Compound & Space group & Case & Functional & Remark & Result & measured \\
\hline
Pd3P2S8 & P-3m1 & two-dimensional (2D) nanosheet, 2-layer stack & DFT-r2SCAN & - & calculated E_g 1.9 eV & Pd3P2S8 (P-3m1): optical gap = 2.57 eV (nanostructure, 2 layers, UV-Vis absorption onset) \\
zinc-blende ZnTe & - & - & PET-OMat-S (machine-learned potential) & - & volume 30 Å^3/atom & volume = 28.22 Å³/atom (diffraction) \\
CdMnSSe & R3m & (11-20) surface, 5.7 Å film & DFT-PBEsol & not the ground state & WF 4.5 eV & - \\
Cs2AgGaCl6 & P-3m1 & - & DFT (LDA) & - & effective mass of electrons 0.64 m_e & - \\
Sb2Te3 & Immm & Bi substituting for Te (site 2 of 4), 8.33% Bi & DFT-PBEsol & - & average DOS within approximately ±0.4 eV of the Fermi level 0.575 states/eV per atom & - \\
KNa2AsO4 & I-42m & (100) surface, 5.7 Å film & DFT (LDA) & - & calculated E_g 3.3 eV & - \\
Al6P4AsSb & Cm & Si replacing P (Si_P) (site 2 of 4), 1 out of 12 & PET-OMat-S+D3(BJ) (machine-learned potential) & - & ΔE_sub 2.0 eV & - \\
Ga2AlInO6 & R3 & - & SevenNet-l3i5 (machine-learned potential) & - & volume 10 Å^3/atom & - \\
ordered InSe0.5S0.5 & P63mc & - & PBE+D3(BJ) & - & a 3.944 angstrom; unit-cell edge length c 16.42 angstrom; density 5.113 g cm⁻³; average nearest-neighbor distance 2.592 angstrom; average layer spacing d_avg 8.212 angstrom & - \\
In3Se2S & Cm & - & HSE06@PBE & - & calculated E_g 1.0 eV & - \\
HfO2 & - & (100)-oriented film, roughly 9 Å in thickness, outermost Hf sites occupied by Sn & HSE06@PBE & - & calculated E_g 1.9 eV & - \\
GaSb & - & (110)-oriented film, roughly 9 Å in thickness, outermost Sb sites occupied by As & DFT-HSE06 & - & ionization potential 5.1 eV & - \\
Au3NbSe3S & R3m & - & DFT-PBE & doubtful & static ε_r 9 & - \\
Mg2SnSiN4 & I-4 & neutral Si-on-Sn antisite, 32-atom cell & DFT-PBEsol & - & mean outward NN displacement Δr around the defect -0.270 angstrom; largest host-atom relaxation distance 0.277 angstrom & - \\
Mg4ZrGeO8 & I-4 & - & rigid-ion Morse (force field) & - & volume 13 Å^3/atom & - \\
CuTaS3 & Pnma & (001) surface plane, slab thickness = 17.5 Å & DFT-HSE06 & - & ionization potential 6.2 eV & - \\